HCdOCl [P63mc] (+2.4% uniaxial strain along [11-20]) was studied in DFT (PBE), where its average volume per atom equals 16.2 A^3/atom. Experiment gives unstrained HCdOCl (P63mc) a volume of 14.87 Å³/atom (diffraction).